| Crystal | Space group | System | Method | Remark | Result | expt. |
|---|---|---|---|---|---|---|
| LiCd | R3̄m, rhombohedral | - | GGA-PBEsol | - | density of states within about 0.2 eV of the Fermi energy 0.361 states/eV per atom; average Fermi velocity 9.767 10⁵ m/s | - |
| γ-MoNi₃ | - | - | WC | - | density of states within about 0.2 eV of the Fermi energy 0.811 states/eV per atom | - |
| (101̄0) TiNb₃Ru₆Al₂ surface | P3̄m1, trigonal | 7.5 Å thick layer | rev-vdW-DF2 | - | density of states within about 0.2 eV of the Fermi energy 0.692 states/eV per atom | - |
| (101) BaCr₂As₂ surface | I4/mmm, tetragonal | 3.9 Å thick layer | GGA-PBE | not the ground state; doubtful | density of states within about 0.2 eV of the Fermi energy 0.291 states/eV per atom; spin polarization P close to the Fermi level 82.90 % | - |
| (101̄0) CoAl surface | R3̄m, rhombohedral | 3.9 Å thick layer | GGA-PBEsol | - | density of states within about 0.2 eV of the Fermi energy 1.035 states/eV per atom; spin polarization P close to the Fermi level -47.77 %; maximum spin magnetic moment on a single atom 1.374 Bohr magnetons | - |
| hexagonal Ti₃Sn | - | - | AM05 | - | density of states within about 0.2 eV of the Fermi energy 1.068 states/eV per atom | - |
| (001) RuPd₂NiGe₂ surface | P4̄m2, tetragonal | 12.8 Å thick layer | LDA | - | density of states within about 0.2 eV of the Fermi energy 0.889 states/eV per atom | - |
| Hf3Ge2 | P4/mbm | (100) surface, 10.7 Å film | GGA-PBEsol | - | density of states within about 0.2 eV of the Fermi energy 0.867 states/eV per atom | - |
| (100) HfCoNiSi₂ surface | I4̄m2, tetragonal | 7.5 Å thick layer | GGA-PBE | - | density of states within about 0.2 eV of the Fermi energy 0.785 states/eV per atom | - |
| (112̄0) SnPbGe₂ surface | R3m, rhombohedral | 8.9 Å thick layer | LDA | doubtful | density of states within about 0.2 eV of the Fermi energy 0.123 states/eV per atom | - |
| (110) NiRu surface | P4/mmm, tetragonal | 5.4 Å thick layer | r²SCAN | doubtful | density of states within about 0.2 eV of the Fermi energy 1.454 states/eV per atom | - |
| rock-salt YBi | Fm-3m | (001) surface, 15.8 Å film | revPBE | - | density of states within about 0.2 eV of the Fermi energy 0.139 states/eV per atom | - |
| CoPd | Pmmm, orthorhombic | - | GGA-PBEsol | - | density of states within about 0.2 eV of the Fermi energy 0.943 states/eV per atom; spin polarization P close to the Fermi level -63.71 %; maximum spin magnetic moment on a single atom 1.893 Bohr magnetons | Co0.5Pd0.5 (alloy, Fm-3m): ordered moment = 1.97 μB (for Co, magnetic diffuse neutron scattering) |
| Ti₄NbN₅ | Immm, orthorhombic | - | PW91 | - | density of states within about 0.2 eV of the Fermi energy 0.452 states/eV per atom | - |
| MgCuO2 | I41/amd | (001) surface, 9.1 Å film | PW91 | - | density of states within about 0.2 eV of the Fermi energy 0.374 states/eV per atom | - |
| (110) ScCoSn surface | Fmmm, orthorhombic | 6.8 Å thick layer | GGA-PBE | - | density of states within about 0.2 eV of the Fermi energy 0.862 states/eV per atom | - |